Sr₃Mg₇Pd₄ [C2/m] by r²SCAN → volume 23 Å³/atom
Ba₂AuZn₄Ge₃ [P4̄m2] by r²SCAN → EFG V_zz (Ba) -2.53 ×10²¹ V/m², EFG asymmetry parameter η at the Ba site 0.95, absolute value of the nuclear quadrupole coupling constant of barium 14.5 MHz, highest zero-field quadrupole resonance frequency of the Ba nuclei 8.24 MHz
MgRu₄Sn₃ [I4/mmm] by r²SCAN → CIE L* 75, a* -6, CIE 1976 b* coordinate 6, C*_ab 8
γ-CuTi-type ZrAg by r²SCAN → volume 20 Å³/atom; vs measured: volume = 19.85 Å³/atom (diffraction)